At the optPBE-vdW level, Ta substituting for Zr in ScZrAuZn (P4mm) (1 in 8) shows a near-Fermi-level density of states (DOS, window half-width ≈ 0.4 eV) of 0.842 states/eV per atom.
At the DFT-r2SCAN level, Fe5Pb (P2/m, no. 10) shows a near-Fermi-level density of states (DOS, window half-width ≈ 0.4 eV) of 0.626 states/eV per atom, a DOS spin polarization near E_F of -46.13 % and a maximum spin magnetic moment on a single atom of 2.803 Bohr magnetons.
According to DFT-PBEsol, Ca substituting for Mg in MgLaCuZn (F-43m) (1 in 8) (remark: doubtful) has an energy of substitution of 0.3 eV.
At the DFT-r2SCAN level, a sheet of WTe2 (P-6m2, no. 187) (2 ML) shows an E_vac − E_CBM of 3.7 eV.
According to DFT (LDA), Ti_Hf (10-fold site) in Hf3Te2 (I4/mmm, no. 139) (6.67% Ti doping) has a near-Fermi-level density of states (DOS, window half-width ≈ 0.4 eV) of 0.664 states/eV per atom.
According to DFT-HSE06, TiPd2Zn (I4/mmm, no. 139) has a G_VRH of 64.08 GPa, an E_VRH of 170.5 GPa, an elastic tensor component C11 of 202.7 GPa, an elastic tensor component C12 of 152.9 GPa, an elastic tensor component C13 of 138.3 GPa and an elastic tensor component C33 of 247.7 GPa.
At the DFT-PBEsol level, a (001)-oriented bct Sn surface (I4/mmm, no. 139) (thickness t = 6.7 Å) (remark: doubtful) shows a vacuum work function of 4.0 eV. In experiments on Sn (phase not stated), the work function is 4.42 eV (polycrystal, less well substantiated, contact potential difference).
At the DFT-HSE06 level, Hf substituting for Ca in K2NiF4-type Ca2SiO4 (I4/mmm) (1 in 10) shows a computed width of the largest electronic gap close to E_F of 4.579 eV and a computed E_gap (HOMO-LUMO) of 1.540 eV.
At the PET-OMat-S (machine-learned potential) level, SmCuSi (P63/mmc) shows an atomic volume of 20 Å³ per atom. Experiment gives it a volume of 19.39 Å³/atom (diffraction).
At the DFT-PBEsol level, the (001) surface of Rh3Ni2CuAl6 (C2/m) (6.2 Å film) (remark: doubtful) shows a near-Fermi-level density of states (DOS, window half-width ≈ 0.2 eV) of 0.447 states/eV per atom.
According to DFT (LDA), AsSeCl (P21/m) has a direction-averaged hole mass m_h (harmonic mean) of 1.053 m₀.
At the DFT-r2SCAN level, SrCuNiP2 (I-4m2, no. 119) shows an atomic volume of 16 Å³ per atom.